Calculated properties

* orthorhombic CoAu2CuGe2 (cobalt gold copper germanide) in Immm, #71: PET-OMat-S (machine-learned potential) average volume per atom 15.8 Å3/atom
* monoclinic ordered ScSi1.25Ge0.75 in Cm, #8: DFT-PBEsol average volume per atom 16.8 Å3/atom
* In2AlBSb4 in Amm2: DFT-PBEsol average volume per atom 28.6 Å3/atom
* 1T-Sc2CCl2 in P-3m1, #164: LDA+U average volume per atom 17.1 Å3/atom
* triclinic ordered HgAs0.75P1.25 in P1, #1: DFT-r2SCAN average volume per atom 24.7 Å3/atom
* Sr3WO6 in C2/m, -1% biaxial strain in the (010) plane: DFT-HSE06 average volume per atom 14.7 Å3/atom
* Pb2ZnSnS4 in R-3m: DFT-HSE06 average volume per atom 23.3 Å3/atom
* tetragonal GdCu2Ge2 (gadolinium copper germanide) in I4/mmm, #139: PET-OMat-S (machine-learned potential) average volume per atom 17.3 Å3/atom
* C26H10N4Se4 in P-1: SevenNet-0+D3(BJ) (machine-learned potential) average volume per atom 12.5 Å3/atom
* cubic Mn-Ru-Zn-Ga compound MnRuZnGa in F-43m, #216, ferromagnetic alignment: DFT-PBEsol average volume per atom 13.1 Å3/atom
* orthorhombic W-Mo-Ir-Cu compound WMoIrCu in Pmm2, #25: DFT-PBEsol average volume per atom 14.1 Å3/atom
* Ta3NbW2Ag2 in Pmm2, at 3 GPa: HSE12 average volume per atom 17.1 Å3/atom
* triclinic C26H34N4 in P-1, #2: r2SCAN+D3(BJ) (remark: doubtful: the cell isn't fully relaxed) average volume per atom 7.9 Å3/atom; vs experiment: volume 8.30 Å³/atom (173 K, diffraction)
* monoclinic ScC2 (scandium carbide) in C2/c, #15: PET-OMat-S (machine-learned potential) average volume per atom 11.7 Å3/atom
* Ce2HfO6 in P-3m1, -1% uniaxial strain along [0001]: DFT-PBEsol average volume per atom 12.3 Å3/atom
* orthorhombic ordered Sn0.5Ge0.5Se0.5Te0.5 in Pmmm, #47: DFT-PBEsol average volume per atom 26.3 Å3/atom